DFT results

* tetragonal Cu2CdO4 (I41/a): r²SCAN cell volume per atom 10.7 Å³ per atom
* Cs2Cd2O3 (P21/c): SCAN cell volume per atom 20.5 Å³ per atom
* hexagonal pentafluorophosphorane (P63/mmc): r2SCAN+rVV10 cell volume per atom 12.5 Å³ per atom
* Ca2MgCdS4 (P2/m): r2SCAN+rVV10 cell volume per atom 20.7 Å³ per atom
* tetragonal Mo3As5Te2 (I4/mmm): r2SCAN+rVV10 cell volume per atom 18.8 Å³ per atom
* triclinic Hg2Mo3I7Br (P-1): r2SCAN+rVV10 cell volume per atom 34.9 Å³ per atom
* monoclinic Ir7CuGe8 (Pm): r²SCAN cell volume per atom 15.5 Å³ per atom
* YMoS3 (P-31m): r²SCAN cell volume per atom 25.7 Å³ per atom
* tetragonal FeCo2Ni2Zn (P4/mmm): r²SCAN cell volume per atom 11.3 Å³ per atom
* tetragonal Hf2Hg (I4/mmm): r²SCAN cell volume per atom 21.5 Å³ per atom
* Sc6Nb21C26 (Fm-3m): DFT-LDA cell volume per atom 11.2 Å³ per atom
* monoclinic Rb3KPd2Te2O10 (P21/m): r²SCAN cell volume per atom 15.3 Å³ per atom
* hexagonal AlZr3N2 (P63/mmc): r²SCAN cell volume per atom 14.9 Å³ per atom
* hexagonal diiron arsenide (P-62m): OFR2 cell volume per atom 12.2 Å³ per atom; vs measured: Fe2As (P4/nmm): volume = 13.10 Å³/atom (diffraction)
* monoclinic CeGe7O16 (C2): HSE cell volume per atom 17.5 Å³ per atom
* rhombohedral Ba2Zn(BO3)F3 (R3m): r²SCAN cell volume per atom 13.6 Å³ per atom
* hexagonal Ni8AuSn4Te8 (P63/mmc): r²SCAN cell volume per atom 21.1 Å³ per atom
* tetragonal LaZr2Pt (P42/n): r²SCAN cell volume per atom 25.0 Å³ per atom
* cubic Ni2SnO4 (Fd-3m): r2SCAN+U+rVV10 cell volume per atom 11.1 Å³ per atom
* triclinic Bi12RhTa2IO28 (P1): HSE cell volume per atom 14.9 Å³ per atom
* ThSb3N (P21/m): r2SCAN+rVV10 cell volume per atom 25.9 Å³ per atom
* La6C2As5H6 (R-3m): r2SCAN+D4 cell volume per atom 20.4 Å³ per atom
* Ag2CdSnPo4 (I-42m): r2SCAN+rVV10 cell volume per atom 36.4 Å³ per atom
* trigonal K2Al2Sb2O9 (P-3c1): r²SCAN cell volume per atom 13.2 Å³ per atom